Calculated properties

According to GGA-PBEsol, TiGeO₄ (Cmmm) has a calculated widest gap near the Fermi level of 1.247 eV and a calculated gap between filled and empty levels of 1.247 eV.
According to GGA-PBE, palladium substituting for nickel (Pd_{Ni}) (site 2 of 5) in Pt₃Ni₅Si₈ (Pm) (doped with 10% palladium) has a density of states within about 0.4 eV of the Fermi level of 0.301 states/eV per atom.
According to rev-vdW-DF2, neutral interstitial germanium (Geᵢ) in GeSb₂Te₄ (R3m) (28-atom cell, μi = μi(pure element)) has a defect formation energy of 1.65 eV.
According to PET-OMat-S (machine-learned potential), the B20-type MnGe (001) surface (9.4 Å thick film) has a surface energy of 1.26 J/m².
According to GGA-PBEsol, tellurium substituting for sulfur (Te_{S}) (site 2 of 3) in Ti₆SeS₅ (P6̄m2) (doped with 20% tellurium) has a lattice constant a of 3.293 Å, a lattice constant c of 19.91 Å, a mean distance from the doped site to its 6 nearest neighbours of 2.745 Å and a change in volume per atom of 6.487 %.
At the CHGNet 0.3.0 (machine-learned potential) level, the MgZn₃O₄ (010) surface (Amm2) (4.0 Å thick film) shows a surface energy of 2.14 J/m².
At the GGA-PBE level, the (010) surface of PtNi2 (P21/m) (5.3 Å film) shows a mean distance to the nearest neighbour of 2.460 Å, a distance between the film's outermost nuclei of 3.933 Å and a shortest distance between two atoms of 2.431 Å.
According to HSE06@PBE, the (11-20) surface of wurtzite GaP (P63mc) (9.7 Å film) has a calculated band gap of 2.27 eV. Measurements on GaP (wurtzite, P63mc) find a band gap of 2.13 eV (nanostructure, 4 K).
According to r²SCAN, the Zn₃SO₂ (110) surface (Cmc2₁) (15.3 Å thick film) has an ionization potential of 6.58 eV.
At the r²SCAN level, Ba₂Sr₂Hf₃ZrO₁₂ (P1̄) (remark: doubtful) shows a hole mass (harmonic mean over directions) of 2.076 m_e.
At the GGA-PBEsol level, Al₃GaAs₂N₂ (Fmm2) shows a volume of 15.8 Å³ per atom.
At the GGA-PBEsol level, lead substituting for silver (Pb_{Ag}) in AgBiMo₂O₈ (I4̄) (1-in-4 replacement) shows a largest spin moment on one atom of 0.068 μB.